First-principles data

| formula | symmetry | system | theory | remark | result | measured |
|---|---|---|---|---|---|---|
| HgAl$_{2}$O$_{4}$ | Fd$\bar{3}$m | - | DFT (r2SCAN) | - | G 61 GPa; Young's modulus 164 GPa | - |
| ScZr$_{3}$CN$_{3}$ | Pm$\bar{3}$m | spin-orbit: if heavy | phonons alone in r2SCAN, at 300 K | - | phonon-limited electrical resistivity at 300 K 12.96 uOhm cm; electronic mean free path ℓ at T = 300 K from r²SCAN, with any spin–orbit coupling correction included 9.4 nm | - |
| SrIr$_{2}$O$_{4}$ | Pnma | temperature: 300 | hybrid DFT (HSE06) | - | HSE06 κ$_{ph}$(300 K) along the crystallographic c axis from the Peierls–Boltzmann equation 16.91 W/m·K | - |
| MgAl$_{2}$BiSbTe | P3m1 | - | r2SCAN+rVV10 | - | cell volume per atom 31.4 Å³/atom | - |
| RuCrCa2O6 | No. 14 | - | r2SCAN+U with independent particles and r2SCAN+U's gap | - | spread of the absorption onset energy E$_{onset}$ between polarisations 0.05 eV; electronic contribution to the relative permittivity at the independent-particle level 8.54; α(589 nm) 9.01 per μm; theoretical maximum solar cell efficiency for a film 30 nm thick 13.3 % | - |
| Li$_{3}$Pt$_{2}$In$_{3}$ | P$\bar{4}$m2 | - | DFT (r2SCAN) | - | degree of current spin polarization (negative when minority-spin dominated) 0.00 %; smallest principal plasma frequency 5.84 eV; plasma frequency maximized over polarization directions 6.77 eV; ρλ figure of merit 11.8 10⁻¹⁶ Ω m²; resistivity–mean free path product along the most favorable axis 10.8 10⁻¹⁶ Ω m²; ρλ along the worst axis 14.4 10⁻¹⁶ Ω m² | - |
| PrBi2 | P21/c | - | r2SCAN+rVV10 | - | cell volume per atom 32.1 Å³/atom | - |
| Sc$_{7}$B$_{10}$S$_{2}$ | P$\bar{6}$m2 | - | phonons alone in r2SCAN, at 300 K | - | electronic mean free path ℓ at T = 300 K from r²SCAN, with any spin–orbit coupling correction included 9.2 nm; phonon-limited electrical resistivity at 300 K 17.54 uOhm cm | - |
| PtGaSnIrS$_{2}$ | P2$_{1}$ | (100) surface | DFT (r2SCAN) | - | valence band maximum below the vacuum level 5.40 eV | - |
| La2ZrS5 | Pnma | (110) surface | r2SCAN+rVV10 | - | surface energy γ 0.91 J/m^2 | - |
| DyGa$_{3}$ | R$\bar{3}$m | - | DFT (r2SCAN) | 4f moments left out | magnetic moment per atom 0.00 μB per atom | - |
| O3-NaTiO$_{2}$ | R$\bar{3}$m | double counting: following, bands: r2scan, kelvin: 600, wavelength: 633 | r2SCAN+DMFT at 600 K with no U on the anions, paramagnetic | - | lowest DMFT plasmon energy E$_{p}$ (most conductive polarization or polarization average) 1.96 eV | - |
| LiSrAlSb$_{2}$ | P2/m | - | DFT (r2SCAN) | - | density ρ 4.32 g/cm^3; ΔE vs. competing phases -16 meV/atom; atomisation energy per atom 3.22 eV/atom | - |
| NiV$_{2}$N$_{3}$ | P6$_{3}$/mcm | - | DFT (r2SCAN) | - | density ρ 6.52 g/cm^3; ΔE vs. competing phases 171 meV/atom; atomisation energy per atom 5.46 eV/atom; Fermi-level density of states 0.22 per eV per atom | - |
| tetragonal PbTiO$_{3}$ | P4mm | - | HSEsol | - | magnetic moment per atom 0.00 μB per atom | - |
| Al$_{4}$Si | I4/m | - | DFT (r2SCAN) | - | r2SCAN resistivity of a square wire of width 8 nm at 300 K, including any spin-orbit correction 11.7 uOhm cm; Drude momentum relaxation time of electrons at 300 K in r2SCAN, with any spin-orbit coupling correction included 7.3 fs; phonon-limited resistivity at 77 K from the Ziman formula (r2SCAN, including any spin-orbit correction) 0.61 uOhm cm; ħω_p (r2SCAN, incl. any SOC correction) 11.51 eV; phonon-limited TCR at 300 K (r2SCAN, including any SOC correction) 0.382 % per K; ρ$_{max}$/ρ$_{min}$ over directions (r2SCAN, SOC-corrected where applicable) 1.02 | - |
| TaIrSn | F-43m | (110) surface | r2SCAN+rVV10 | - | vacuum work function 4.60 eV | - |
| HfTiO$_{4}$ | Pbcn | - | DFT (r2SCAN) | - | bulk modulus B 203 GPa | HfTiO4 (columbite-type (alpha-PbO2), disordered cations, Pbcn): bulk modulus 147 GPa (ceramic, 300 K, high-pressure x-ray diffraction) |
| Bi4TaO4(AsO4)3 | P-4 | - | r2SCAN+rVV10 | - | dn_avg/dP -0.56 10⁻³ per GPa; maximum acousto-optic figure of merit M$_{2}$ for longitudinal waves 1.21 10⁻¹⁵ s³/kg; max. Brillouin FOM (n⁷p²/ρv) 18.6 10⁻⁹ m² s/kg | - |
| Lu$_{2}$Sc$_{2}$C$_{3}$ | I2$_{1}$3 | - | DFT (r2SCAN) | - | density ρ 7.70 g/cm^3; ΔE vs. competing phases 16 meV/atom; atomisation energy per atom 6.21 eV/atom | - |
| TiMo$_{2}$C$_{2}$ | R$\bar{3}$m | - | linear response in PBEsol | - | EPC constant λ 0.70 | - |
| CoFe$_{3}$S$_{4}$ | P$\bar{4}$2m | - | DFT (r2SCAN) | - | highest magnetic moment on any atom 3.00 Bohr magnetons; J$_{s}$ 0.00 T | - |
| CsAl$_{2}$I$_{6}$F | Pa$\bar{3}$ | - | DFT (r2SCAN) | - | optical dielectric constant calculated with r2SCAN 2.77 | - |
| Sr2CaNb4O8Te | P21/m | - | DFT (r2SCAN) | - | calculated E$_{g}$ 1.36 eV | - |
| Sb6Te13 | P-3m1 | - | rev-vdW-DF2 | - | magnetic moment per atom 0.00 μB per atom | - |
| La$_{2}$TiTaO$_{3}$N$_{3}$ | Pc | - | DFT (r2SCAN) | - | density ρ 7.71 g/cm^3; ΔE vs. competing phases 3 meV/atom; atomisation energy per atom 6.96 eV/atom | - |
| ullmannite-type IrSbSe | P2$_{1}$3 | - | DFT (r2SCAN) | - | density ρ 10.80 g/cm^3; ΔE vs. competing phases -120 meV/atom; atomisation energy per atom 4.61 eV/atom | density 11.04 g/cm³ (pyrite type, 298 K, ordered, X-ray density) |
| A15 Nb$_{3}$Ga | - | - | DFT (r2SCAN) | - | calculated E$_{g}$ 0.00 eV | band gap 0 eV (a metal, no gap) |
| AsP$_{4}$ | Cmc2$_{1}$ | - | HSEsol | - | cell volume per atom 23.4 Å³/atom | - |
| Ni$_{5}$MnTi$_{2}$O$_{12}$ | P1 | - | r2SCANh | the magnetic order is undecided | magnetic moment per atom 0.00 μB per atom | - |
| NaGaSnP2 | P63mc | temperature: 300 | hybrid DFT (HSE06) | - | HSE06 BTE lattice thermal conductivity κ$_{L}$ in the best-conducting direction at 300 K 6.00 W/m·K; directionally averaged lattice thermal conductivity κ$_{L}$ of the isotopically pure crystal at 300 K from the HSE06 phonon BTE 4.57 W/m·K; HSE06-BTE ratio of four-phonon to total scattering for heat-conducting modes at T = 300 K 17.3 %; Λ$_{50}$ at 300 K (phonon BTE, HSE06) 24.8 nm; lattice thermal conductivity along the a axis at 300 K from the Boltzmann transport equation with HSE06 6.00 W/m·K; b-axis lattice thermal conductivity at 300 K (HSE06, phonon BTE) 6.00 W/m·K | - |
| LiSm$_{3}$SiSe$_{4}$S$_{3}$ | P6$_{3}$ | - | hybrid DFT (HSE06) | - | cell volume per atom 22.5 Å³/atom | - |